Benchmark for Ta6Zn7 (R-3m)

Lattice constant c. Calculations give 27.3 Å with r²SCAN. Experiment gives 27.528 Å (cell quoted from ICSD entry 652935).

Lattice constant a. Calculations give 5.016 Å with r²SCAN. Measurements give 5.035 Å (cell quoted from ICSD entry 652935).